Q: What does r²SCAN give for AlB4N4P (R3m) (+3.6% shear strain between [11-20] and [1-100]) (remark: without LO-TO splitting)?
A: The highest zone-center phonon frequency is 1153 cm⁻¹.

Q: What does PBEsol give for LiGaS₂ (lithium thiogallate) (I4̄2d) (remark: without LO-TO splitting)?
A: The highest zone-center phonon frequency is 381 cm⁻¹.

Q: What does HSE06 give for V₄Nb₂N₃ (C2) (remark: without LO-TO splitting)?
A: The highest zone-center phonon frequency is 739 cm⁻¹.

Task: estimate the MACE-MPA-0+D3(BJ) (machine-learned potential) result for SbGaO₃ (Pcca) (remark: without LO-TO splitting).
Answer: highest zone-center phonon frequency 707 cm⁻¹

Task: estimate the PBEsol result for Ge₇Si₃ (R3m) (remark: without LO-TO splitting).
Answer: highest zone-center phonon frequency 464 cm⁻¹

Task: estimate the r²SCAN result for Zn₂Be₂TeSe₃ (Pm) (biaxial ε∥ = +2%, (100) plane) (remark: without LO-TO splitting).
Answer: highest zone-center phonon frequency 482 cm⁻¹

Task: estimate the r²SCAN result for Al₄InSb₅ (Imm2) (under biaxial strain of +3% in the (001) plane, other dimensions fixed) (remark: without LO-TO splitting).
Answer: highest zone-center phonon frequency 298 cm⁻¹

Task: estimate the SevenNet-0+D3(BJ) (machine-learned potential) result for CaS₂O₆ (R3) (remark: without LO-TO splitting).
Answer: highest zone-center phonon frequency 1139 cm⁻¹

Q: What does PET-MAD-S 1.6 (machine-learned potential) give for GaAl2As2Sb (P3m1) (remark: without LO-TO splitting)?
A: The highest zone-center phonon frequency is 368 cm⁻¹.

Q: What does PET-OMat-S (machine-learned potential) give for Mo₂HfSi₂C₅ (R3m) (remark: without LO-TO splitting)?
A: The highest zone-center phonon frequency is 810 cm⁻¹.

Q: What does PBEsol give for BaPbF₆ (barium hexafluoroplumbate) (R3̄) (+4.5% shear, axes [11̄00] and [0001]) (remark: without LO-TO splitting)?
A: The highest zone-center phonon frequency is 498 cm⁻¹.

Task: estimate the HSE06+D3(BJ) result for V₃S₂ (I4/mmm) (remark: without LO-TO splitting).
Answer: highest zone-center phonon frequency 439 cm⁻¹

Task: estimate the MACE-MPA-0 (machine-learned potential) result for Pt₇Mn (Fm3̄m) (remark: not the ground state; without LO-TO splitting).
Answer: highest zone-center phonon frequency 194 cm⁻¹

Q: What does LDA give for W₅Ta (Cmmm) (remark: without LO-TO splitting)?
A: The highest zone-center phonon frequency is 221 cm⁻¹.

Task: estimate the rVV10 result for BiIn₂SbS₂ (Cm) (-2% axial strain in the [010] direction) (remark: without LO-TO splitting).
Answer: highest zone-center phonon frequency 251 cm⁻¹

Q: What does r2SCAN+D3(BJ) give for Na2PtI6 (R-3) (+1.5% uniaxial strain along [11-20]) (remark: without LO-TO splitting)?
A: The highest zone-center phonon frequency is 177 cm⁻¹.

Task: estimate the PBEsol result for CuMgKS₂ (P2/c) (at 1.5 gigapascals) (remark: without LO-TO splitting).
Answer: highest zone-center phonon frequency 426 cm⁻¹

Q: What does PET-OMat-S (machine-learned potential) give for AgZnSr₂P₂ (P6̄m2) (remark: without LO-TO splitting)?
A: The highest zone-center phonon frequency is 253 cm⁻¹.

Task: estimate the HSE06 result for ScMoN3 (Ama2) (+4.5% biaxial strain in the (100) plane, other dimensions held) (remark: without LO-TO splitting).
Answer: highest zone-center phonon frequency 926 cm⁻¹

Q: What does HSE06 give for SnKH (Ama2) (biaxial ε∥ = -1%, (001) plane) (remark: without LO-TO splitting)?
A: The highest zone-center phonon frequency is 1543 cm⁻¹.

Task: estimate the PBEsol result for NiY₂Si (Amm2) (in the Y₂IrSi lattice) (remark: without LO-TO splitting).
Answer: highest zone-center phonon frequency 303 cm⁻¹

Task: estimate the r²SCAN result for trigonal barium disilicide (P3̄m1) (remark: without LO-TO splitting).
Answer: highest zone-center phonon frequency 402 cm⁻¹
As measured, BaSi2 (orthorhombic, Pnma) has a highest zone-centre phonon of 486 cm⁻¹ (film, Raman microscopy).

Q: What does PBEsol give for Au₂Pd₃Mg (P3̄m1) (in the MgPd₃Cu₂ lattice) (remark: without LO-TO splitting)?
A: The highest zone-center phonon frequency is 323 cm⁻¹.

Q: What does PBEsol give for ZrScY (P3m1) (remark: without LO-TO splitting)?
A: The highest zone-center phonon frequency is 185 cm⁻¹.